| formula | symmetry | case | theory | remark | result | measured |
|---|---|---|---|---|---|---|
| LaCmAu2 | Pbcm | - | r2SCAN meta-GGA | - | heat of formation -0.86 eV atom⁻¹ | - |
| Fe5B3 (1 0 5) | I4/mcm | - | r2SCAN meta-GGA | - | surface formation energy 2.80 J/m^2 | - |
| GeNbO | Cmcm | - | r2SCAN meta-GGA | - | density 7.07 g/cc; ΔE vs. competing phases 389 meV per atom; energy of cohesion 5.56 eV atom⁻¹; density of states at the Fermi level 0.35 per eV per atom | - |
| CaCu5-type ThNi5 | - | - | r2SCAN meta-GGA | - | heat of formation -0.36 eV atom⁻¹ | formation enthalpy -208.8 kJ/mol (high-temperature direct synthesis calorimetry) |
| Cr2Ge | P31m | - | r2SCAN meta-GGA | - | net magnetization 0.00 μB per atom | - |
| Fe21Al9O40 | C2 | - | r2SCAN+U | - | calculated smallest direct gap 0.70 eV | - |
| VCu2Zn | I4/mmm | - | r2SCAN meta-GGA | - | atomic volume 12.6 Å³ per atom | - |
| LiCdBi | Pnma | - | r2SCAN+D4 | - | density 7.17 g/cc; ΔE vs. competing phases 61 meV per atom; density of states at the Fermi level 0.04 per eV per atom | - |
| IrSiO4 | Cmcm | - | r2SCAN meta-GGA | - | net magnetization 0.00 μB per atom | - |
| Ba3Cd2Sc2P2O5 (1 0 5) | I4/mmm | - | r2SCAN meta-GGA | - | ionization energy 2.83 eV | - |
| Ba3V4Ag3 | C2/m | non-spin-polarized | r2SCAN meta-GGA | - | heat of formation -0.09 eV atom⁻¹ | - |
| Fe2O(PO4) | I41md | - | r2SCAN+U | - | calculated electronic band gap 0.36 eV | - |
| YScO3 | R3c | - | r2SCAN meta-GGA | - | atomic volume 12.8 Å³ per atom | - |
| Co3Se4 | Cmmm | - | r2SCAN meta-GGA | - | bulk modulus B 69 GPa | - |
| Ba(O2)Cl (1 1 2) | P-4m2 | - | r2SCAN meta-GGA | - | ionization energy 4.64 eV | - |
| Ba2SrFeN3 | R-3 | - | r2SCAN meta-GGA | - | net magnetization 0.00 μB per atom | - |
| DyCrGeO5 | C2/c | - | r2SCAN meta-GGA | 4f moments left out | net magnetization 0.00 μB per atom | - |
| Zn2GaAsN4 | I-42m | - | r2SCAN meta-GGA | - | G 98 GPa; modulus of elasticity in tension 249 GPa | - |
| Bi3OsO7 | P21 | - | r2SCAN meta-GGA | - | density 9.70 g/cc; ΔE vs. competing phases 16 meV per atom; energy of cohesion 4.42 eV atom⁻¹ | - |
| Sr2La2NbAs5 | P21/m | non-spin-polarized | r2SCAN meta-GGA | - | density 5.32 g/cc; energy of cohesion 4.54 eV atom⁻¹; density of states at the Fermi level 0.073 per eV per atom | - |
| CaSc2O4 | Fd-3m | - | HSE06 hybrid DFT | - | calculated smallest direct gap 5.80 eV | - |
| Ba2MgC6O6N6 | R-3 | - | r2SCAN meta-GGA | - | atomic volume 11.4 Å³ per atom | volume 11.37 Å³/atom (153 K, diffraction) |
| Fe2WO6 | R3m | - | r2SCAN+U | - | spin-spiral stabilization energy relative to the most stable collinear configuration 12.8 meV per magnetic atom; spin-spiral rotation angle per unit length 358 ° per nm; modulation period of the spiral spin structure 10 Å; spin-spiral turn angle between the closest neighbors that turn, measured from collinear alignment 61 degrees | - |
| Re3Be4B4 | I4/mmm | - | r2SCAN meta-GGA | - | atomic volume 8.7 Å³ per atom | - |
| PtAu2O5 | P-1 | - | r2SCAN meta-GGA | - | atomic volume 15.4 Å³ per atom | - |
| V4O5 | I4/m | - | r2SCAN+U | - | transport spin polarization for the optimal current direction 0.00 %; largest altermagnetic band splitting 0.00 eV; avg. altermagnetic splitting ΔE_avg 0.000 eV; energy gain of the most stable altermagnetic configuration over the lowest non-altermagnetic one -25.5 meV per magnetic atom | - |
| Y2NiSiO6 | Pna21 | - | r2SCAN+U | - | net magnetization 0.00 μB per atom | - |
| TiMnH (1 0 3) | P4/mmm | - | r2SCAN meta-GGA | - | vacuum work function 3.73 eV | - |
| CuMnRhO4 | Imma | - | HSE06+D3 | - | heat of formation -1.13 eV atom⁻¹ | - |
| MgHfMn2 | I4/mmm | - | r2SCAN meta-GGA | - | net magnetization 0.00 μB per atom | - |
| Hg7BeSe8 | P-42m | - | r2SCAN+rVV10 | - | heat of formation -0.30 eV atom⁻¹ | - |
| Li2Co | R-3m | - | r2SCAN meta-GGA | - | heat of formation 0.17 eV atom⁻¹ | - |